First-principles data

SrTl2 (space group P63/mmc) by DFT (PBE) -> heat of formation -0.34 eV per atom
Na2LiIrH6 (space group Fm-3m) by DFT (r2SCAN) -> heat of formation -0.48 eV per atom
Ba2ScVO6 (space group R-3m) by r2SCAN+rVV10 -> heat of formation -3.24 eV per atom
RbAu3Se2 (space group P-3m1) by r2SCAN+rVV10 -> heat of formation -0.44 eV per atom
barium tetrafluoroborate (space group P422) by DFT (r2SCAN) -> heat of formation -3.43 eV per atom
Na2MnSnS4 (space group P2/m) by DFT (r2SCAN) -> heat of formation -1.03 eV per atom
La2InAs (space group Cmcm) by DFT (r2SCAN) -> heat of formation -1.21 eV per atom
Bi2MnFeO6 (space group C2/m) by r2SCAN+U -> heat of formation -1.60 eV per atom
KBaPb6 (space group P-6m2) by r2SCAN+rVV10 -> heat of formation -0.34 eV per atom
MgBeF4 (space group I41/a) by r2SCAN0 -> heat of formation -3.68 eV per atom
TaMoC (space group Pca21) by DFT (r2SCAN) -> heat of formation -0.43 eV per atom
α-manganese monosulfide (space group Fm-3m) by DFT (r2SCAN) -> heat of formation -1.08 eV per atom [measured: formation enthalpy = -214 kJ/mol (298 K, thermochemical tables)]